Simulation summary

DFT (r2SCAN) gives Cd₃Zn₂STe₄ (Cm) a Debye temperature from elastic wave velocities of 195.6 K.
As measured, Co (P63/mmc) has a volume of 11.08 Å³/atom (diffraction). SOGGA gives hcp cobalt metal (all spins aligned parallel) a volume of 10.3 Å3/atom.
r2SCAN+D3(BJ) predicts that C₁₈H₁₀Cl₂O₂S₂ (P1̄) (P = 4 GPa) has a largest O–ligand distance in the first coordination shell of 1.224 Å and a ΔV/V of -14.93 %.
PET-OMat-S (machine-learned potential) predicts that CoAg₃Al₃ (R3m) has a G_H of 32.39 GPa, an E_VRH of 87.35 GPa, a c11 of 140.7 GPa, a c12 of 75.94 GPa, a c13 of 63.88 GPa and a c33 of 177.5 GPa.
DFT-PBEsol gives Cs₂LiRhF₆ (P3̄m1) (+2% [112̄0] uniaxial strain) a volume of 17.1 Å3/atom.
DFT (r2SCAN) gives LaYSc₂O₆ (P4/mmm) a hole effective mass m_h* harmonically averaged over directions of 0.727 mₑ.
SevenNet-l3i5 (machine-learned potential) gives Pd₂Pb (P6₃/mmc) (+1% (0001) biaxial strain) a strain-induced change in total energy of 2.186 meV atom⁻¹ and an average in-plane stress (σ_xx + σ_yy)/2 (tensile > 0) of 1.847 GPa.
DFT (r2SCAN) predicts that Ba₂SrZr₂PbO₉ (P3̄m1) has a formation enthalpy of -3.07 eV/atom.
vdW-DF gives LaGaH₄F₂ (I4/mmm) (remark: doubtful) an average electron effective mass of 0.93 mₑ.
hybrid DFT (HSE06) gives Sc₄RuAu₂Ga (R3̄m) a K_0 of 113 GPa.
r2SCAN+rVV10 predicts that Sr₂CoO₃Cl (P4/nmm) (non-spin-polarized) (remark: doubtful: the run may have ended in a false, metastable or unconverged electronic or spin state) has a total energy with respect to the ferromagnetically initialised solution of -13.63 meV per Co atom.
DFT (r2SCAN) gives LuAu3As2 (C2/m) (remark: doubtful: it relaxed to a cell whose proportions differ from the given one's by over 8%) a volume of 21.6 Å3/atom.
PBEsol+SOC predicts that cubic Laves phase yttrium dialuminide has a density of states N(E) averaged over approximately E_F ± 0.2 eV of 0.642 states/eV per atom.
rev-vdW-DF2 gives VBr₂I (Ama2) (UUDD spin arrangement) a largest single-site spin moment (m_max) of 1.789 Bohr magnetons, an energy relative to the ferromagnetically initialized solution of 16.96 meV per V atom and a density of states N(E) averaged over approximately E_F ± 0.4 eV of 0.718 states/eV per atom.
hybrid DFT (HSE06) gives Ca₂CdPBi (Cmc2₁) a formation enthalpy of -0.85 eV/atom.
DFT (r2SCAN) gives TaCoAl (P6̄2m) a density of states N(E) averaged over approximately E_F ± 0.2 eV of 0.431 states/eV per atom.